crystal	symmetry	system	method	remark	result	experimental value
Fe (iron)	I4/mmm	uniaxial strain ε = -0.8% along [100]	SevenNet-0 (machine-learned potential)	-	V/N 10.6 Å3/atom	unstrained Fe (Im-3m): volume 11.70 Å³/atom (8 K, diffraction)
LiMn2Ge3O9	P-1	-	PBE+U	-	maximum spin magnetic moment on a single atom 4.620 μB	-
Ba₃Rb₂Sr₃	R3m	in the Cs₂Ba₃Sr₃ lattice	PBE	-	electronic DOS in a window of about ±0.2 eV centered on the Fermi energy 1.438 states/eV per atom	-
rhombohedral BiFeO3	R3c	at 3 GPa	r2SCAN	-	magnetic moment 0.00 μB per atom	BiFeO3 (perovskite): saturation moment per atom 0.01 μB (in a saturating field, 5 K, weak ferromagnetism of canted antiferromagnet, epitaxial film, SQUID magnetometry)
Al₂SeTe	R3m	-	optB86b-vdW	without LO-TO splitting	highest optical phonon frequency at Γ 437 cm^-1	-
Cd₃Se₄Zn	Pm	-	Stillinger-Weber (force field)	-	lowest q = 0 optical phonon frequency ν_opt (minus sign if imaginary) 72.77 cm^-1	-
Co₃FeMnNi₃	R3̄m	+0.8% (0001) biaxial strain	r2SCAN	-	magnetic moment 1.68 μB per atom	-
Al2NP	P3m1	-	PBE+D4	-	V/N 13.5 Å3/atom	-
hexagonal indium nitride	-	-	PBEsol	without LO-TO splitting	highest optical phonon frequency at Γ 560 cm^-1	InN (F-43m): highest zone-centre phonon 457 cm⁻¹ (film, Raman scattering)
cubic tantalum carbide	-	-	RPBE	-	electronic DOS in a window of about ±0.2 eV centered on the Fermi energy 0.319 states/eV per atom; mean magnitude of the group velocity on the Fermi surface 9.540 10⁵ m/s	-
zinc-blende gallium nitride	F4̄3m	-	PBE	without LO-TO splitting	highest optical phonon frequency at Γ 517 cm^-1	highest zone-centre phonon 552 cm⁻¹
C₃Si₂V	P3m1	-	SevenNet-l3i5 (machine-learned potential)	without LO-TO splitting	highest optical phonon frequency at Γ 857 cm^-1	-
o-hafnium oxide	Pca2₁	-	SevenNet-l3i5+D3(BJ) (machine-learned potential)	-	polycrystalline shear modulus in the Voigt-Reuss-Hill approximation 108.5 GPa; Hill-averaged Young's modulus 279.1 GPa; Hill-averaged Poisson ratio 0.286; v_L (polycrystal) 5.871 km/s; transverse wave speed c_T in a polycrystalline solid 3.214 km/s; elastic-constant Debye temperature T_D 478.4 K	HfO2 (P21/c): shear modulus 109.2 GPa (powder, sonic resonance at room temperature), Debye temperature 484 K (polycrystal, from elastic constants, from sonic-resonance elastic moduli); HfO2 (monoclinic, P21/c): Young's modulus 240 GPa (298 K); HfO2 (phase not stated): Poisson's ratio 0.25 (bulk value)
Cd3BN3	P4/mmm	+1% uniaxial strain along [100]	SevenNet-l3i5 (machine-learned potential)	-	V/N 14.1 Å3/atom	-
indium monotelluride-I	-	at 8 GPa	PBEsol	-	calculated band gap 0.00 eV	InTe (I4/mcm) at ambient pressure: band gap 0.22 eV (polycrystal, optical absorption)
GaInN₄Sc₂	P3m1	P3m1-ordered, unlike-pair fraction 30%	rSCAN	doubtful: it includes the strain energy of another functional's geometry	relative energy vs. the P3m1 ordering with 20% heteroatomic pairs 1.658 meV per atom	-